DFT results

tetragonal PbTiO3 (P4mm) (-1.5% biaxial strain in the (110) plane, other dimensions held) was studied in PW91, where its calculated VBM–CBM gap equals 1.62 eV.
Measurements on ZnGa2Te4 (I-4) find a band gap of 1.35 eV (defect chalcopyrite, 298 K, structure uncertain). defect chalcopyrite zinc gallium telluride was studied in PBEsol, where its calculated VBM–CBM gap equals 0.93 eV.
InSbTe3 (Cm) (at 1 GPa) was studied in rev-vdW-DF2, where its calculated VBM–CBM gap equals 0.00 eV.
Within mBJ, AlGa2P3 (P3m1, trigonal) (+1% biaxial strain in the (11-20) plane) is found to have a calculated VBM–CBM gap of 2.39 eV.
As measured, Ag2S (P21/c) has a band gap of 1.1 eV (approximate). silver(I) sulfide (Pn-3m, cubic) was studied in PBE0@PBE, where its calculated VBM–CBM gap equals 3.31 eV.
In experiments on unstrained BaZr0.5Ti0.5O3 (alloy, Pm-3m), the band gap is 3.3 eV (diffuse reflectance). ordered BaZr0.5Ti0.5O3 (P4/mmm, tetragonal) (+3% uniaxial strain along [110]) was studied in LDA, where its calculated VBM–CBM gap equals 1.67 eV.
Within LDA, SnMgO2 (P4mm, tetragonal) is found to have a calculated VBM–CBM gap of 1.44 eV.
full-Heusler Fe2MnSi was studied in PBEsol, where its calculated VBM–CBM gap equals 0.00 eV.